First-principles data

GGA-PBEsol gives SnSi4C5 in P3m1 a hole effective mass (harmonic mean over directions) of 0.600 mₑ. PET-OMat-S (machine-learned potential) predicts that TiMoCo2Si2 in P2_1/m has an enthalpy of formation of -0.68 eV/atom. GGA-PBE gives AgSb2Au in Cmmm (at a pressure of 4.5 GPa) a cell volume per atom of 22.3 A^3/atom. rSCAN predicts that InGa3As4 in Cm (-0.8% equibiaxial strain in (100)) has a cell volume per atom of 23.9 A^3/atom. GGA-PBEsol gives CdSnO3 in R32 (+3% equibiaxial strain in (0001)) a cell volume per atom of 13.3 A^3/atom. revPBE gives Ba2ZrSnO6 in P4/mmm an average electron effective mass of 0.28 mₑ. PET-OMAD-S (machine-learned potential) predicts that Sn3Si5 in C2/c (remark: without LO-TO splitting) has a highest optical phonon frequency at Γ of 464 1/cm. LDA predicts that rocksalt TiN (-1.5% equibiaxial strain in (001)) has a cell volume per atom of 8.9 A^3/atom. In experiments on unstrained TiN (Fm-3m), the volume is 9.49 Å³/atom (diffraction). LDA predicts that MoCrC2Te2 in P2/m has a density of electronic states g(E) within roughly 0.2 eV on either side of the Fermi level of 0.459 states/eV per atom. GGA-PBEsol predicts that MgZn5O6 in P3m1 has an enthalpy of formation of -1.76 eV/atom. LDA gives YInAlN3 in Imm2 a calculated E_gap of 1.32 eV. Stillinger-Weber (force field) predicts that wurtzite ZnTe (at a pressure of 6 GPa) has a cell volume per atom of 26.0 A^3/atom. Measurements on ZnTe (P63mc) at ambient pressure find a volume of 27.59 Å³/atom (diffraction). GGA-PBE predicts that TiW in Cmmm (+1.6% equibiaxial strain in (010)) has a cell volume per atom of 16.5 A^3/atom. GGA-PBEsol predicts that CaZnBiF in P4/nmm has a calculated E_gap of 0.19 eV. GGA-PBEsol predicts that zincblende BeSe has a length of lattice vector a of 5.129 Å, a mass density of 4.331 g/cm³, a mean distance to the closest neighbouring atom of 2.221 Å, a shortest Se nearest-neighbour distance of 2.221 Å and a largest Se–ligand distance in the first coordination shell of 2.221 Å. In the lab, it shows a = 5.14 Å (cF8) and a density of 4.315 g/cm³ (sphalerite). GGA-PBE predicts that FeNiB2 in Pmn21 (-0.75% uniaxial strain along [100]) has a largest Ni–ligand distance in the first coordination shell of 2.191 Å and a ⟨ε_⊥⟩ of 0.315 %.